strontium hafnium oxide SrHfO$_{3}$ in Cmcm, no. 63 by hybrid DFT (HSE06) => calculated minimum direct energy gap 4.936 eV; vs expt.: SrHfO3 (Pnma): band gap = 6.1 eV (film, spectroscopic ellipsometry)
intermetallic PdIn in Pm$\bar{3}$m, no. 221, biaxially strained by +3% in the (111) plane by DFT (r2SCAN) (remark: doubtful) => average Fermi velocity 10.42 10⁵ m/s, strain-induced change in total energy 18.81 meV/atom